Simulation summary

When SrAuSe2 (No. 12) is calculated with LDA (remark: doubtful: the cells may differ in a second way, such as a distortion that only some of them made, so their differences needn't come from the stated change), the volume is 24.4 Å³/atom.
We ran MACE-MPA-0 (machine-learned potential) on CrRh2Sn (I4/mmm) and found that its volume is 15.4 Å³/atom.
We ran LDA on BaAu4Bi4 (No. 87) and found that its volume is 26.4 Å³/atom.
When Nb12WO33 (C2) (+0.5% biaxial strain in the (100) plane) is calculated with r²SCAN, the volume is 13.9 Å³/atom.
We ran HSE06 on ZrGa3 (No. 139) and found that its volume is 17.3 Å³/atom. Measurements on it find a volume of 17.21 Å³/atom (diffraction).
When Fe6InGe (No. 123) is calculated with MACE-MPA-0 (machine-learned potential), the volume is 13.1 Å³/atom.
When C8H18N4O6 (No. 14) (at 0.5 GPa) is calculated with r2SCAN+rVV10, the volume is 7.7 Å³/atom. Experimentally, C8H18N4O6 (P21/c) at ambient pressure has a volume of 8.67 Å³/atom (100 K, diffraction).
We ran r²SCAN on Al2B6N5P3 (No. 156) (+2% strain applied along the [1-100] axis) and found that its volume is 9.4 Å³/atom.
We ran PBEsol on SrPtCuGa2 (No. 129) and found that its volume is 19.0 Å³/atom.
We ran r²SCAN on KTlCdZrS4 (No. 23) and found that its volume is 25.9 Å³/atom.
When Pb2Ge3Se5 (No. 166) is calculated with r²SCAN, the volume is 25.0 Å³/atom.
When scheelite ScVO4 (-1.6% strain applied along the [110] axis) is calculated with r²SCAN, the volume is 10.5 Å³/atom. Experiment gives unstrained ScVO4 (I41/amd) a volume of 11.72 Å³/atom (diffraction).